DFT results

Na7V2O2Cl9 [Immm] by r²SCAN+U+rVV10 -> largest atomic magnetic moment 1.56 μB, μ0M 0.00 T, E(lowest non-FM order) − E(FM) -13 meV per magnetic atom
Rb2NiPdF6 [I4/mmm, No. 139] by r²SCAN+U -> largest atomic magnetic moment 1.70 μB, μ0M 0.00 T
CsPdF4 [Imma] by r²SCAN -> largest atomic magnetic moment 0.43 μB, μ0M 0.00 T
LiTiCl3 [R3c, No. 161] by r²SCAN+U+rVV10 -> largest atomic magnetic moment 1.58 μB, μ0M 0.23 T, E(lowest non-FM order) − E(FM) 3 meV per magnetic atom
NaGdBr3Cl [P-1, No. 2] by r²SCAN+rVV10 (remark: the magnetic order is undecided) -> largest atomic magnetic moment 6.97 μB, μ0M 0.49 T, E(lowest non-FM order) − E(FM) 0.0 meV per magnetic atom
GeTcO4 [Cmcm] by r²SCAN -> largest atomic magnetic moment 1.63 μB, μ0M 0.00 T, E(lowest non-FM order) − E(FM) -29 meV per magnetic atom
UTi4C2N3 [R-3m, No. 166] by r²SCAN (remark: the magnetic order is undecided) -> largest atomic magnetic moment 1.18 μB, μ0M 0.00 T, abs(P(EF)) 0.0 %, E(lowest non-FM order) − E(FM) -1 meV per magnetic atom
KNaFeO3 [Cmcm, No. 63] by r²SCAN+U -> largest atomic magnetic moment 3.13 μB, μ0M 0.00 T, E(lowest non-FM order) − E(FM) -102 meV per magnetic atom
Gd4CO4 [R-3m] by GGA-PBE -> largest atomic magnetic moment 6.86 μB, μ0M 0.00 T, E(lowest non-FM order) − E(FM) -4.4 meV per magnetic atom
Cr4NiAs5 [C2, No. 5] by r²SCAN -> largest atomic magnetic moment 2.88 μB, μ0M 0.44 T, abs(P(EF)) 13 %, E(lowest non-FM order) − E(FM) -26.1 meV per magnetic atom
MnNi3PtCu [C2, No. 5] by r²SCAN -> largest atomic magnetic moment 3.71 μB, μ0M 0.97 T, abs(P(EF)) 55 %, E(lowest non-FM order) − E(FM) 39 meV per magnetic atom
GdZrF7 [P21, No. 4] by r²SCAN -> largest atomic magnetic moment 6.85 μB, μ0M 0.00 T, E(lowest non-FM order) − E(FM) 0.0 meV per magnetic atom
Cu2MnO4 [Cmmm, No. 65] by r²SCAN -> largest atomic magnetic moment 2.55 μB, μ0M 0.16 T, abs(P(EF)) 84 %, E(lowest non-FM order) − E(FM) 4 meV per magnetic atom
FeThI5Br [P1, No. 1] by r²SCAN+U -> largest atomic magnetic moment 3.66 μB, μ0M 0.00 T, E(lowest non-FM order) − E(FM) -1 meV per magnetic atom
NaCo3S4 [P-3m1, No. 164] by r²SCAN -> largest atomic magnetic moment 2.13 μB, μ0M 0.00 T, E(lowest non-FM order) − E(FM) -137.7 meV per magnetic atom
SmYSb [I4/mmm] by r²SCAN (remark: 4f moments left out; the magnetic order is undecided) -> largest atomic magnetic moment 0.44 μB, μ0M 0.17 T, abs(P(EF)) 10 %, E(lowest non-FM order) − E(FM) 5 meV per magnetic atom
MnGaP2 [I-42d, No. 122] by r²SCAN -> largest atomic magnetic moment 3.71 μB, μ0M 0.57 T, abs(P(EF)) 100 %, E(lowest non-FM order) − E(FM) 38 meV per magnetic atom
Sm2MnCrO6 [P21/c] by r²SCAN (remark: 4f moments left out; the magnetic order is undecided) -> largest atomic magnetic moment 3.17 μB, μ0M 0.10 T, E(lowest non-FM order) − E(FM) -15 meV per magnetic atom
Ac2NiCoO6 [Fm-3m, No. 225] by r²SCAN+U -> largest atomic magnetic moment 1.54 μB, μ0M 0.29 T, abs(P(EF)) 100 %, E(lowest non-FM order) − E(FM) 15 meV per magnetic atom
EuB2O3F2 [P31m, No. 157] by r²SCAN+rVV10 (remark: the magnetic order is undecided) -> largest atomic magnetic moment 6.81 μB, μ0M 1.05 T, E(lowest non-FM order) − E(FM) 0.0 meV per magnetic atom
Ni8PbBi [Cm, No. 8] by r²SCAN+rVV10 (remark: the magnetic order is undecided) -> largest atomic magnetic moment 0.78 μB, μ0M 0.36 T, abs(P(EF)) 58 %, E(lowest non-FM order) − E(FM) 0.0 meV per magnetic atom
Fe4Br2Cl13 [P-1] by r²SCAN+rVV10 -> largest atomic magnetic moment 3.96 μB, μ0M 0.00 T, E(lowest non-FM order) − E(FM) -4 meV per magnetic atom
BaCrAs [P4/nmm, No. 129] by r²SCAN+rVV10 -> largest atomic magnetic moment 3.71 μB, μ0M 0.00 T, abs(P(EF)) 0.0 %, E(lowest non-FM order) − E(FM) -363 meV per magnetic atom
Ir2MnSi [Fm-3m] by GGA-PBE -> largest atomic magnetic moment 3.59 μB, μ0M 1.06 T, abs(P(EF)) 84 %, E(lowest non-FM order) − E(FM) 18 meV per magnetic atom
TiV2Mn [F-43m] by GGA-PBE -> largest atomic magnetic moment 0.67 μB, μ0M 0.00 T, abs(P(EF)) 0.0 %, E(lowest non-FM order) − E(FM) -8 meV per magnetic atom
FeNb2O6 [P42/mnm] by r²SCAN+U -> largest atomic magnetic moment 3.49 μB, μ0M 0.00 T, E(lowest non-FM order) − E(FM) -3 meV per magnetic atom; vs experimental value: FeNb2O6 (Pbcn): ordered moment 3.87 μB (for Fe, 4.2 K)
FeMoF6 [P2/c] by r²SCAN+U -> largest atomic magnetic moment 4.07 μB, μ0M 0.00 T, E(lowest non-FM order) − E(FM) -81 meV per magnetic atom
VPO4 [I-4, No. 82] by GGA-PBE -> largest atomic magnetic moment 1.44 μB, μ0M 0.22 T, E(lowest non-FM order) − E(FM) 7 meV per magnetic atom; vs experimental value: VPO4 (Cmcm): ordered moment 0.8 μB (for V, 2 K, neutron powder diffraction)
KBaRuO4 [C2/m, No. 12] by r²SCAN -> largest atomic magnetic moment 1.34 μB, μ0M 0.00 T, E(lowest non-FM order) − E(FM) -111.5 meV per magnetic atom
K2LiNi3O8 [R-3m, No. 166] by r²SCAN -> largest atomic magnetic moment 0.13 μB, μ0M 0.07 T, abs(P(EF)) 100 %, E(lowest non-FM order) − E(FM) 11 meV per magnetic atom
GdMgAg2 [Fm-3m, No. 225] by r²SCAN+rVV10 (remark: the magnetic order is undecided) -> largest atomic magnetic moment 7.18 μB, μ0M 0.00 T, abs(P(EF)) 0.0 %, E(lowest non-FM order) − E(FM) -1 meV per magnetic atom
AgMoF8 [P21, No. 4] by r²SCAN+U -> largest atomic magnetic moment 0.41 μB, μ0M 0.00 T, E(lowest non-FM order) − E(FM) -55 meV per magnetic atom